orthorhombic barium bismuth arsenide (Ba3BiAs4) in Immm, No. 71 by DFT (r2SCAN) -> V/N 33.9 A^3/atom
tetragonal intermetallic AgHg5Cu in I4mm, No. 107 by DFT (r2SCAN) -> V/N 20.8 A^3/atom
tetragonal intermetallic AgCuBi in I4/mmm, No. 139 by PBEsol+D3(BJ) -> V/N 18.6 A^3/atom
monoclinic C2H3AgClN in P21/m, No. 11, 0.5 GPa by PET-OMat-S+D3(BJ) (machine-learned potential) -> V/N 12.8 A^3/atom
rhombohedral zirconium tungsten titanium carbide (Zr2WTi2C5) in R3m, No. 160, R3m chemical order, 12% hetero-pairs by DFT (r2SCAN) -> V/N 11.3 A^3/atom
tetragonal Bi2OS2 in P4/nmm, No. 129 by HSE06+D3 -> V/N 21.6 A^3/atom
tetragonal CuZnHgBSe4 in I-4, No. 82 by DFT (PBEsol) -> V/N 20.5 A^3/atom
TaRhCoZn in F-43m by PET-OMat-S (machine-learned potential) -> V/N 14.1 A^3/atom
trigonal manganese gallium silicide (Mn2Ga2Si) in P-3m1, No. 164, -1% biaxial strain parallel to (0001) by DFT (PBEsol) -> V/N 13.6 A^3/atom
orthorhombic NiCuPTe2 in Cmc21, No. 36 by MACE-MPA-0 (machine-learned potential) -> V/N 20.3 A^3/atom
monoclinic FeBSi in C2/m, No. 12 by MACE-MPA-0 (machine-learned potential) -> V/N 9.8 A^3/atom
Cu2NiSn in P4/mmm, -4.5% uniaxial strain along [110] by DFT (r2SCAN) -> V/N 13.2 A^3/atom [measured: unstrained Cu2NiSn (Fm-3m): volume = 13.26 Å³/atom (diffraction)]